LiCeBi2 (P4/nmm): theory against experiment

Net moment: calculated: r2SCAN+rVV10 0 μB/atom | expt.: 0.315 μB (saturation moment per atom, tetragonal CeTX2 type, in a saturating field, in the basal plane, 1.8 K, isothermal magnetisation)